1. ordered Mg$_{0.5}$Zn$_{0.5}$S (I4$_1$/amd, #141): BEEF-vdW heat of formation -1.03 eV per atom
2. CaSnO$_3$ (calcium stannate) (Cmcm, #63): MACE-MPA-0 (machine-learned potential) average volume per atom 12.6 Å³/atom [experiment: CaSnO3 (Pm-3m): volume 10.97 Å³/atom (diffraction)]
3. tetragonal zirconia, ε_[100] = +1%, uniaxial: PET-MAD-S 1.6+D3(BJ) (machine-learned potential) average volume per atom 11.2 Å³/atom [experiment: unstrained ZrO2 (P42/nmc): volume 11.13 Å³/atom (diffraction)]
4. Mn3Al2Sn (P-3m1): optB88-vdW net magnetic moment μ 1.35 μ_B/atom
5. AlGa$_2$NAs$_2$ (Imm2, #44), +2.25% strain along the [100] axis, no transverse cell relaxation: DFT-r2SCAN (remark: without LO-TO splitting) highest phonon wavenumber at q = 0 (without LO–TO splitting) 459 cm-1
6. Na$_2$Bi$_2$O$_2$SSe (P4mm, #99), ε_[001] = -1.5%, uniaxial: DFT (LDA) average volume per atom 18.4 Å³/atom
7. Hf$_3$S$_3$Se$_2$Te (P3m1, #156), +2.25% biaxial strain in (0001), no Poisson relaxation: r2SCAN+D3(BJ) (remark: doubtful: the gap is so narrow that the bands may be crossed or inverted) theoretical E$_g$^dir 0.473 eV
8. In$_2$AlGaSe$_6$ (P1, #1): PET-OMat-S (machine-learned potential) Voigt–Reuss–Hill shear modulus 14.77 GPa, Young's modulus (Voigt–Reuss–Hill average) 36.03 GPa, highest zone-center phonon frequency of the computed cell 387.1 cm-1, mixing enthalpy with respect to Cc InAlSe$_3$ and Cc InGaSe$_3$ 0.321 meV atom⁻¹, Poisson's ratio (Voigt–Reuss–Hill average) 0.219, polycrystalline longitudinal sound velocity 2.985 km/s
9. CsCoS$_2$ (Immm, #71), ε_[001] = -3.6%, uniaxial: DFT-HSE06 (remark: doubtful) theoretical bandgap energy 0.99 eV
10. CdHg$_6$Se$_5$Te$_2$ (R3m, #160): DFT-r2SCAN (remark: without LO-TO splitting) highest phonon wavenumber at q = 0 (without LO–TO splitting) 186 cm-1
11. CdGeP$_2$ (cadmium germanium phosphide) (P$\bar{4}$m2, #115): DFT-r2SCAN density 4.559 g/cm3, mean nearest-neighbour distance 2.410 angstrom, lattice constant a 3.888 angstrom, lattice parameter c 5.952 angstrom, mean bond length between the Cd site and its 4 nearest neighbours 2.531 angstrom [experiment: CdGeP2 (chalcopyrite, I-42d): density 4.48 g/cm³]
12. Na$_3$YO$_3$ (Pm$\bar{3}$m, #221): DFT-PBEsol directionally averaged hole effective mass (harmonic mean) 0.699 m0, Voigt–Reuss–Hill shear modulus 57.74 GPa, Young's modulus (Voigt–Reuss–Hill average) 142.7 GPa, single-crystal elastic constant C11 188.1 GPa, single-crystal elastic constant C12 41.05 GPa
13. CoAlSi (P2$_1$/m, #11): DFT-PBEsol heat of formation -0.50 eV per atom
14. CaBeSi$_2$N$_4$ (I$\bar{4}$, #82): DFT-PBEsol (remark: without LO-TO splitting) highest phonon wavenumber at q = 0 (without LO–TO splitting) 876 cm-1
15. rhombohedral lanthanum aluminate, under +0.75% shear between [1$\bar{1}$00] and [11$\bar{2}$0]: r2SCAN0 (remark: doubtful: the cell may not be fully relaxed) theoretical E$_g$^dir 6.386 eV [experiment: unstrained LaAlO3 (R-3c): band gap 5.6 eV (single crystal, optical measurement)]
16. Cu$_2$GeS$_3$ (copper germanium sulfide) (Imm2, #44): EV93 D(E) averaged from about 0.2 eV below to about 0.2 eV above E$_F$ 0.065 states/eV per atom
17. Al$_2$PTaO$_8$ (Cmmm, #65): DFT-r2SCAN (remark: doubtful) CBM effective mass 0.97 m0
18. Zn$_3$Ag$_3$Al$_2$ (P$\bar{6}$2m, #189): PET-OMAD-S (machine-learned potential) heat of formation 0.02 eV per atom
19. AgCuO2 (Pmmm): DFT-r2SCAN D(E) averaged from about 0.2 eV below to about 0.2 eV above E$_F$ 0.469 states/eV per atom, mean Fermi speed 2.924 10⁵ m/s, isotropically averaged Drude plasma energy 3.060 eV, ρ × λ (directional average) 16.62 10⁻¹⁶ Ω m²
20. Ba$_2$TiCuN (P4/mmm, #123): DFT-HSE06 (remark: doubtful: it includes the strain energy of another functional's geometry) heat of formation -0.27 eV per atom
21. LaAlPb (I41md): vdW-DF2 D(E) averaged from about 0.2 eV below to about 0.2 eV above E$_F$ 0.409 states/eV per atom
22. Ba$_2$SrTiSn$_2$O$_9$ (P$\bar{3}$m1, #164): DFT-PBEsol single-crystal elastic constant C44 100.8 GPa, highest zone-center phonon frequency of the computed cell 769.0 cm-1, Poisson's ratio (Voigt–Reuss–Hill average) 0.245, polycrystalline longitudinal sound velocity 6.694 km/s, transverse sound velocity v$_t$ of the polycrystalline aggregate 3.891 km/s, θ$_D$ from the mean sound velocity 542.9 K
23. CsRbH$_2$I$_4$ (I422, #97): DFT-HSE06 single-crystal elastic constant C33 10.27 GPa, single-crystal elastic constant C44 3.21 GPa, Poisson's ratio (Voigt–Reuss–Hill average) 0.288, polycrystalline longitudinal sound velocity 1.889 km/s, transverse sound velocity v$_t$ of the polycrystalline aggregate 1.030 km/s, θ$_D$ from the mean sound velocity 98.43 K
24. HfTiRu2 (Fm-3m), -1.2% biaxial strain in the (001) plane: DFT-r2SCAN lowest zone-centre optic mode frequency (negative when imaginary) 184.0 cm-1